DFT results

crystal & space group & system & method & result & experiment \\
\hline
LaNbO4 & P21/c & - & HSE06 & calculated least direct gap 4.99 eV; calculated band gap with spin-orbit coupling 4.91 eV; density 5.99 g/cm³; energy above competing phases 28 meV/atom & LaNbO4 (C2/c): optical gap = 4.35 eV (from a fit that allows for excitons, at an unstated temperature, by diffuse reflectance, on a powder); LaNbO4 (monoclinic fergusonite, C2/c): band gap = 4.35 eV (powder, UV-vis diffuse reflectance); LaNbO4 (monoclinic, C2/c): density = 5.906 g/cm³ (powder, X-ray density, XRD unit cell) \\
orthorhombic RuMg$_{2}$Dy & No. 62 & - & r2SCAN & volume 21.0 Å³ per atom & - \\
Ag6ZnSn & Pmm2 & - & r2SCAN & density 9.78 g/cm³; energy above competing phases 35 meV/atom; cohesive energy 2.72 eV/atom; states at Fermi level 0.31 per eV per atom & - \\
α-strontium & - & (331)-oriented surface & r2SCAN & surface energy 0.42 J/m² & - \\